KMoPO5Cl (P4/nmm): theory against experiment

### Lattice constant c
| source | value | notes |
|---|---|---|
| r2SCAN | 7.34 Å | calculated |
| HSE06 | 7.437 Å | calculated |
| experiment | 7.271 Å | tetragonal, 293 K, single crystal XRD |

### Lattice constant a
| source | value | notes |
|---|---|---|
| r2SCAN | 6.457 Å | calculated |
| HSE06 | 6.45 Å | calculated |
| experiment | 6.436 Å | tetragonal, 293 K, single crystal XRD |